Calculated properties

[revPBE] rhombohedral Mn₂ZrTiO₆ (R3, rhombohedral), +1.5% equibiaxial strain in (0001): largest spin moment on one atom = 4.235 μB
[PBE+U] tetragonal Cr₃Ni₉O₁₆ (P-4m2, tetragonal): largest spin moment on one atom = 2.040 μB
[PBE+U] cubic Mn₂Zn₂OF₆ (Fd-3m, cubic): largest spin moment on one atom = 4.650 μB
[r2SCAN+rVV10] trigonal Zn₂NiO₃ (P-3m1, trigonal), -2% equibiaxial strain in (0001): largest spin moment on one atom = 1.625 μB, energy relative to the unstrained cell = 8.287 meV/atom, mean in-plane stress, positive in tension = -7.187 GPa
[PBE+U] Gd3Co6Al2 (Im-3m): largest spin moment on one atom = 7.040 μB
[WC] cubic ScNiBi (F-43m, cubic), fixed ScNiSb cell: largest spin moment on one atom = 0.000 μB, Poisson's ratio (Hill average) = 0.277, longitudinal speed of sound in a polycrystal = 4.943 km/s, transverse speed of sound in a polycrystal = 2.745 km/s, elastic Debye temperature = 345.4 K
[PBE] rhombohedral AgCrTe₂ (R3m, rhombohedral), +2% equibiaxial strain in (0001): largest spin moment on one atom = 3.097 μB, energy relative to the unstrained cell = 3.805 meV/atom, mean in-plane stress, positive in tension = 1.136 GPa
[PBE] Ni20Sn3C6 (Fm-3m): largest spin moment on one atom = 0.000 μB
[PBE] cubic BaFe₄Sb₁₂ (Im-3, cubic): largest spin moment on one atom = 0.580 μB
[r2SCAN+rVV10] hexagonal Mn₂STe (P-6m2, hexagonal): largest spin moment on one atom = 4.205 μB
[r2SCAN] monoclinic Mn₂FeAs₂O₈ (P2₁/c, monoclinic): largest spin moment on one atom = 4.530 μB
[PBE+U] CuVP2O8 (P21/m): largest spin moment on one atom = 1.100 μB
[PBE] orthorhombic MnNbO₄ (Cmmm, orthorhombic) (remark: not the ground state): largest spin moment on one atom = 3.950 μB
[PBE] CrMnIr2B2 (Amm2): largest spin moment on one atom = 3.520 μB
[HSE06] trigonal MnZnOTe (P3m1, trigonal), +2% equibiaxial strain in (0001): largest spin moment on one atom = 4.584 μB
[PBE] orthorhombic HfZr₂Mn₂Ge₆ (Pmmn, orthorhombic): largest spin moment on one atom = 2.040 μB
[r2SCAN] NaFeHf2O6 (Amm2) (remark: not the ground state): largest spin moment on one atom = 3.688 μB
[r2SCAN] MnIr3O4F6 (Fm-3m): largest spin moment on one atom = 4.670 μB
[PBE+U] orthorhombic EuRe₂AlC (Cmcm, orthorhombic): largest spin moment on one atom = 6.640 μB
[r2SCAN] tetragonal Li₂Co₂O₃ (P4₃2₁2, tetragonal): largest spin moment on one atom = 2.480 μB
[PBE] trigonal FeCoSi (P-3m1, trigonal), +2.4% equibiaxial strain in (0001): largest spin moment on one atom = 2.729 μB, mean in-plane stress, positive in tension = 9.970 GPa
[PBE+U] orthorhombic NaV₂O₅ (Cmcm, orthorhombic): largest spin moment on one atom = 0.645 μB
[LDA] rhombohedral Sn₃CuO₄ (R3m, rhombohedral), under 1 GPa: largest spin moment on one atom = 0.000 μB
[HSE06] monoclinic TiRuO₄ (P2₁/c, monoclinic), +3% equibiaxial strain in (010): largest spin moment on one atom = 1.223 μB
[r2SCAN] orthorhombic K₂MnSn₂O₆ (C222₁, orthorhombic): largest spin moment on one atom = 4.470 μB
[r2SCAN] monoclinic LiCrW₂O₈ (C2/c, monoclinic): largest spin moment on one atom = 2.840 μB
[HSE06] RuBiFe2O6 (R3), at 3 GPa: largest spin moment on one atom = 4.111 μB
[r2SCAN] spinel CdCr2Se4 (Fd-3m), +2% uniaxial strain along [111], other dimensions held: largest spin moment on one atom = 3.203 μB
[PBEsol+U] rhombohedral AgCrSSe (R3m, rhombohedral): largest spin moment on one atom = 3.055 μB
[PBE+U] trigonal Na₂Fe₂C₂O₇ (P-31c, trigonal): largest spin moment on one atom = 3.660 μB
[PBEsol+U] FePb2TaO6 (Pmma) (remark: not the ground state): largest spin moment on one atom = 4.321 μB [lab value: FePb2TaO6 (alloy, R3m): ordered moment 3.08 μB (for Fe, 10 K, neutron powder diffraction)]
[vdW-DF-C09] triclinic H₁₂CuPbN₂O₆ (P-1, triclinic): largest spin moment on one atom = 0.554 μB